[r2SCAN+U+rVV10] CaNiO6Si2 clinopyroxene: atomic volume = 10.8 A^3/atom; vs expt.: volume 10.89 Å³/atom (diffraction)
[r2SCAN meta-GGA] Ba3ZnO4 [R-3c]: magnetic moment = 0.00 μB/atom
[r2SCAN meta-GGA] HfN4Ti3 [Pm-3m, no. 221], interstitial fluorine atom (F(i)) (remark: with the framework broken): binding energy of a single interstitial F atom = -0.48 eV
[HSE06 hybrid DFT] Ag5SbS4 [Cmc21]: calculated band gap = 1.57 eV; vs expt.: band gap 1.62 eV (stephanite, powder, diffuse reflectance spectroscopy)
[r2SCAN meta-GGA] Ga35N36Ru [Cm, no. 8]: E_f = -0.59 eV per atom
[r2SCAN meta-GGA] BrCl4Li5 [R-3m, no. 166]: mass density = 2.44 g/cm3, energy above the lowest-energy combination of other phases = 9 meV/atom, cohesive energy per atom = 3.44 eV per atom
[the study of adsorption in HSE06 (starting from r2SCAN's structures)] (010) Ge2Hf surface [Cmcm, no. 63]: HSE06 ΔE_ads(S) = -1.16 eV
[r2SCAN meta-GGA] Ba16GeHf7O32 [P4/mmm, no. 123]: magnetic moment = 0.00 μB/atom
[rev-vdW-DF2] ScIn2S4 [R-3m]: E_f = -0.99 eV per atom
[r2SCAN meta-GGA] (111) B2 AlOs surface: γ_surf = 2.70 J/m²
[an independent-particle absorption spectrum (r2SCAN+U, shifted to HSE06's gap)] MoO3Y [Pnma, no. 62], gap: HSE06, wavelength: 589, thickness: 500: calculated absorption onset relative to the band gap = 0.30 eV, refractive index at 589 nm = 2.35, birefringence at 589 nm = 0.105
[r2SCAN+rVV10] Ba3Fe2O6 [I4/mmm], (001) surface: ionisation energy = 3.28 eV
[r2SCAN+rVV10] ZnSnAsP [I212121]: interband spacing to the next-higher band at the electron band edge = 0.67 eV, minimum VB1–VB2 splitting over states near the VBM = 0.00 eV, effective hole mass m_h* along the direction of smallest mass = 0.36 m₀, highest hole effective mass in any crystal direction = 0.40 m₀, magnitude of the exchange splitting of the valence band edge = 0.00 eV, energy separation between the highest and second-highest valence bands at the VBM k-point = 0.03 eV
[r2SCAN meta-GGA] AlB2BiO6 [C2, no. 5]: ion-clamped dielectric constant (r²SCAN) = 2.97
[r2SCAN meta-GGA] Ir7Mn [Fm-3m, no. 225]: average vacancy-set energy = 1.74 eV
[r2SCAN+rVV10] PbTe2 [I4/mcm]: crystal elongation from the Wulff construction = 1, flatness of the Wulff construction = 1.178, area fraction of the dominant facet family in the Wulff shape = 58 %, surface energy weighted by Wulff facet area fractions = 0.35 J/m², energy of formation of a 5 nm nanocrystal = -0.183 eV per atom, sphericity (Wulff construction) = 0.94